tetragonal WSi$_2$ (tungsten disilicide) (I4/mmm, no. 139), (101) surface plane, C11b phase, 17.8 Å thick slab, relaxed (1×1) surface cell, cleaved across a 0.98 Å interlayer spacing, both faces Si-terminated by DFT-r2SCAN → work function Φ 5.1 eV [experiment: WSi2 (I4/mmm): work function = 4.62 eV]
cubic RuAl (ruthenium aluminide) (Pm$\bar{3}$m, no. 221), (110) surface plane by RPBE//rev-vdW-DF2 (remark: not checked against measurements) → work function Φ 4.6 eV
CuAl (C2/m), (310) surface, outer planes as cut: Al/Cu/Cu/Al2 at depths of 0.0/0.2/0.5/0.9 Å, axes: 12.1 × 4.1 × 6.9 Å by optB88-vdW//rev-vdW-DF2 (remark: not checked against measurements) → work function Φ 4.4 eV
cubic TiN (titanium mononitride) (Fm$\bar{3}$m, no. 225), (7 $\bar{1}$ 1) surface plane, miscut from (100), not reconstructed, second most favorable edge in PBEsol at the middle of the chemical potential range, most undercoordinated atom Ti with 3 neighbors, 0.5 N atoms per period short of the bulk-plus-terrace count by LDA on rescaled PBEsol geometries (remark: not checked against measurements) → work function Φ 3.5 eV
Al3Ta (I4/mmm), (102) surface, axes: 3.8 × 3.8 × 8.6 Å by optB88-vdW//rev-vdW-DF2 (remark: not checked against measurements) → work function Φ 4.4 eV [experiment: Al3Ta (phase not stated): work function = 3 eV (1500 K, approximate)]
tetragonal TiAl (titanium aluminide) (P4/mmm, no. 123), (001) surface plane, L10 structure, 16.2 Å slab, relaxed in the 1×1 cell, cut between atomic planes 2.03 Å apart, with Ti outermost on one side and Al on the other by DFT-r2SCAN (remark: r2SCAN probably overstates the clean faces' magnetism) → work function Φ (on the side cut with Ti outermost) 4.2 eV, work function Φ (on the side cut with Al outermost) 4.1 eV
orthorhombic IrSi (iridium monosilicide) (Pnma, no. 62), (110) surface plane, outer planes as cut: Ir2/Si/Si/Ir2 at depths of 0.0/0.5/0.9/1.4 Å, axes: 5.6 × 3.3 × 6.3 Å by rev-vdW-DF2 (remark: not checked against measurements) → work function Φ 5.1 eV [experiment: IrSi (Pnma): work function = 5.08 eV (photoemission in UHV)]
hexagonal VSi$_2$ (vanadium disilicide) (P6$_2$22, no. 180), (11$\bar{2}$2) surface plane, outer planes as cut: VSi2/VSi2/VSi/Si at depths of 0.0/0.3/1.5/1.6 Å by optB88-vdW//rev-vdW-DF2 (remark: not checked against measurements) → work function Φ 4.6 eV [experiment: VSi2 (P6222): work function = 3.2 eV (298 K)]